Task: estimate the HISS result for C20H18F2N2O4 (No. 2) (external pressure of 1 GPa).
Answer: calculated smallest valence-to-conduction band gap at the same k-point 2.493 eV

Task: estimate the hybrid DFT (HSE06) result for ordered Mg0.5Zn0.5Na2SiSe4 (No. 38) (external pressure of 1 GPa).
Answer: calculated smallest valence-to-conduction band gap at the same k-point 2.257 eV

Task: estimate the DFT (r2SCAN) result for ZnSn2O5 (No. 15).
Answer: calculated smallest valence-to-conduction band gap at the same k-point 1.721 eV

Q: What does DD-r²SCANH give for C24H16N2 (P21/c)?
A: The calculated smallest valence-to-conduction band gap at the same k-point is 3.220 eV.

Q: What does hybrid DFT (HSE06) give for SrBi2O6 (No. 162)?
A: The calculated smallest valence-to-conduction band gap at the same k-point is 3.009 eV and the direction-averaged hole mass m_h (harmonic mean) is 4.484 m_0.

Q: What does PBEsol+D3 give for chalcopyrite zinc tin phosphide (No. 122) ((110) plane strained biaxially by +3%)?
A: The calculated smallest valence-to-conduction band gap at the same k-point is 0.499 eV.
When unstrained ZnSnP2 (I-42d) is measured, the band gap is 1.66 eV.

Q: What does DFT (PBEsol) give for orthorhombic lanthanum lutetium oxide ((100) plane strained biaxially by -1.2%)?
A: The calculated smallest valence-to-conduction band gap at the same k-point is 4.124 eV.
Measurements on unstrained LaLuO3 (perovskite, Pnma) find an optical gap of 5.6 eV.

Task: estimate the PBE0 result for InAs (indium arsenide) (No. 205).
Answer: calculated smallest valence-to-conduction band gap at the same k-point 0.672 eV
In experiments on InAs (cubic, F-43m), the band gap is 0.36 eV (300 K).

Task: estimate the HSE06+D3 result for Sb7PS12 (Pm).
Answer: calculated smallest valence-to-conduction band gap at the same k-point 1.593 eV

Task: estimate the r²SCAN0 result for delafossite LaCuO2 (R-3m) (+3% biaxial strain in the (11-20) plane).
Answer: calculated smallest valence-to-conduction band gap at the same k-point 5.112 eV

Q: What does r²SCAN+rVV10 give for Cu2CrSe4 (No. 121) (+2% [001] uniaxial strain)?
A: The calculated smallest valence-to-conduction band gap at the same k-point is 0.432 eV.

Task: estimate the evGW0@r²SCAN result for C12H10I2ZnN2O4 (No. 2).
Answer: calculated smallest valence-to-conduction band gap at the same k-point 4.430 eV

Q: What does DFT (LDA) give for scheelite calcium tungstate ((100) plane strained biaxially by +3%)?
A: The calculated smallest valence-to-conduction band gap at the same k-point is 3.830 eV.

Q: What does hybrid DFT (HSE06) give for Ga7As6Sb (No. 160) ((0001) plane strained biaxially by +1%)?
A: The calculated smallest valence-to-conduction band gap at the same k-point is 0.420 eV.

Task: estimate the DFT (LDA) result for CdBH5 (C2/c).
Answer: calculated smallest valence-to-conduction band gap at the same k-point 2.104 eV

Task: estimate the HSE06+D3(BJ) result for C10H2I2O2S2 (No. 14) (external pressure of 4.5 GPa).
Answer: calculated smallest valence-to-conduction band gap at the same k-point 0.952 eV and direction-averaged hole mass m_h (harmonic mean) 0.986 m_0

Q: What does WC give for Ga2Al4AsP5 (No. 156)?
A: The calculated smallest valence-to-conduction band gap at the same k-point is 1.676 eV.

Task: estimate the RS-DDH result for N (R-3c) (at 0.5 GPa) (remark: doubtful: the pseudopotential, basis or grid may have caused an error).
Answer: calculated smallest valence-to-conduction band gap at the same k-point 13.41 eV
In the lab, N2 (Pa-3) shows an optical gap of 8.5 eV (film, 6 K, VUV absorption).

Task: estimate the PBEsol+D3(BJ) result for monoclinic Cu2SiS3 (No. 9).
Answer: calculated smallest valence-to-conduction band gap at the same k-point 1.222 eV
As measured, it has a band gap of 2.56 eV (powder).

Task: estimate the hybrid DFT (HSE06) result for KSbSeTe (R3m).
Answer: calculated smallest valence-to-conduction band gap at the same k-point 1.811 eV

Q: What does hybrid DFT (HSE06) give for antiperovskite Ca3SnO (No. 221) ((110) plane strained biaxially by -1.5%)?
A: The calculated smallest valence-to-conduction band gap at the same k-point is 0.324 eV, the E(ε) − E(0) is 5.172 meV/atom and the average in-plane stress (σ_xx + σ_yy)/2 (tensile > 0) is -2.345 GPa.

Task: estimate the hybrid DFT (HSE06) result for Mg3SnSi2O8 (No. 12) ((100) plane strained biaxially by +2%).
Answer: calculated smallest valence-to-conduction band gap at the same k-point 3.650 eV, E(ε) − E(0) 5.573 meV/atom and average in-plane stress (σ_xx + σ_yy)/2 (tensile > 0) 3.874 GPa

Task: estimate the HSE06+D3 result for PbH3Cl (No. 36).
Answer: calculated smallest valence-to-conduction band gap at the same k-point 5.040 eV and direction-averaged hole mass m_h (harmonic mean) 1.649 m_0

Q: What does hybrid DFT (HSE06) give for CaCN2 (P63/mmc)?
A: The calculated smallest valence-to-conduction band gap at the same k-point is 4.840 eV.

Task: estimate the revM11 result for C2H8CdN2O4Te2 (No. 14) (external pressure of 8 GPa).
Answer: calculated smallest valence-to-conduction band gap at the same k-point 8.107 eV

Task: estimate the rVV10 result for CTe2 (carbon ditelluride) (No. 136) (external pressure of 2 GPa) (remark: doubtful: it relaxed to a cell whose proportions differ from the given one's by over 8%).
Answer: calculated smallest valence-to-conduction band gap at the same k-point 0.712 eV

Task: estimate the mBJ result for HfGeO4 (Cmmm).
Answer: calculated smallest valence-to-conduction band gap at the same k-point 3.515 eV

Task: estimate the DD-r²SCANH result for MgScNO (No. 57) (external pressure of 6 GPa).
Answer: calculated smallest valence-to-conduction band gap at the same k-point 3.348 eV

Task: estimate the hybrid DFT (HSE06) result for C10H14O4Pt (No. 2) (+1% equibiaxial strain in (001), other strain components zero).
Answer: calculated smallest valence-to-conduction band gap at the same k-point 3.671 eV

Q: What does vdW-DF-cx give for MgSn3Zn2O6 (No. 35)?
A: The calculated smallest valence-to-conduction band gap at the same k-point is 0.812 eV.

Q: What does B1WC give for ordered Sn0.45Ge0.15Si0.4 (No. 5)?
A: The calculated smallest valence-to-conduction band gap at the same k-point is 0.483 eV.

Task: estimate the HSE06+D3 result for SbSeBr (P3m1).
Answer: calculated smallest valence-to-conduction band gap at the same k-point 1.496 eV